Simulation summary

Sc2Si2O7 [P21/c] by r2SCAN+rVV10 -> cell volume per atom 11 Å³/atom [experimental value: Sc2Si2O7 (C2/m): volume = 11.47 Å³/atom (diffraction)]
Al<sub>6</sub>Au<sub>5</sub>HgMg<sub>11</sub>LiO<sub>24</sub> [P-1] by r2SCAN+rVV10 -> cell volume per atom 10 Å³/atom
CdPbTeSe [R3m] by HSE06+D3 -> cell volume per atom 27 Å³/atom
HfTa2Nb3Ga2 [Pmm2] by DFT-r2SCAN -> cell volume per atom 18 Å³/atom
Ga<sub>2</sub>AuAgTe<sub>4</sub> [I-4] by HSE06+D3 -> cell volume per atom 29 Å³/atom
CdCu<sub>2</sub>O<sub>4</sub> [I4<sub>1</sub>/amd] by r2SCAN+U -> cell volume per atom 12 Å³/atom
TiCu<sub>2</sub>Se<sub>3</sub> [Pmmn] by DFT-r2SCAN -> cell volume per atom 23 Å³/atom
cubic CdS [F-43m] by DFT-HSE06 -> cell volume per atom 25 Å³/atom [experimental value: volume = 24.81 Å³/atom (diffraction)]
Pb3Te2Se [P-3m1] by r2SCAN+rVV10 -> cell volume per atom 32 Å³/atom
HfO<sub>2</sub> [Pbcn] by DFT-r2SCAN -> cell volume per atom 12 Å³/atom [experimental value: HfO2 (P21/c): volume = 11.53 Å³/atom (diffraction)]
SnScLi [F-43m] by DFT-HSE06 -> cell volume per atom 25 Å³/atom
Ba2GaNbN4 [Cmc21] by DFT-HSE06 -> cell volume per atom 18 Å³/atom
SnAl<sub>2</sub>ZnAs<sub>4</sub> [I-4] by HSE06+D3 -> cell volume per atom 23 Å³/atom
half-Heusler NiZrGe [F-43m] by r2SCAN+rVV10 -> cell volume per atom 17 Å³/atom
GaSe [P-6m2] by vdW-DF3-opt2 -> cell volume per atom 25 Å³/atom [experimental value: volume = 24.14 Å³/atom (diffraction)]
ScMo<sub>2</sub>C<sub>2</sub>H [Immm] by DFT-PBEsol -> cell volume per atom 10 Å³/atom
HgCaSi [F-43m] by r2SCAN+rVV10 -> cell volume per atom 24 Å³/atom
ordered Hf<sub>0.75</sub>Zr<sub>0.25</sub>N [Pm-3m] by DFT-r2SCAN -> cell volume per atom 12 Å³/atom
V2PdAg2N [P-3m1] by DFT-r2SCAN -> cell volume per atom 13 Å³/atom
GeB2O5 [P21/c] by DFT-HSE06 -> cell volume per atom 9 Å³/atom
AlCu<sub>3</sub>GeS<sub>5</sub> [P1] by DFT-r2SCAN -> cell volume per atom 18 Å³/atom
Cs4Hg3ZnIn4Te12 [C2/c] by DFT-r2SCAN -> cell volume per atom 41 Å³/atom
Ga<sub>2</sub>O<sub>2</sub>NCl<sub>5</sub> [P-1] by r2SCAN+rVV10 -> cell volume per atom 25 Å³/atom
InCuBaS<sub>3</sub> [Cmcm] by vdW-DF3-opt2 -> cell volume per atom 22 Å³/atom
GeTe [R-3m] by r2SCANh -> cell volume per atom 31 Å³/atom [experimental value: GeTe (Fm-3m): volume = 27.27 Å³/atom (diffraction)]
In3Se4 [R-3m] by r2SCAN+rVV10 -> cell volume per atom 25 Å³/atom
AlMoB<sub>4</sub> [P6/mmm] by DFT-r2SCAN -> cell volume per atom 9 Å³/atom
WNbLiO<sub>6</sub> [P1] by r2SCANh -> cell volume per atom 13 Å³/atom [experimental value: WNbLiO6 (P-421m): volume = 11.29 Å³/atom (diffraction)]
RuTa<sub>2</sub>KTe<sub>3</sub> [Pm] by vdW-DF3-opt2 -> cell volume per atom 27 Å³/atom
CoTa<sub>4</sub>Ge [P4/mcc] by DFT-r2SCAN -> cell volume per atom 16 Å³/atom
MgAl2SiP4 [P-42m] by r2SCAN+rVV10 -> cell volume per atom 21 Å³/atom
Nb6IrSi [Pm-3] by DFT-r2SCAN -> cell volume per atom 17 Å³/atom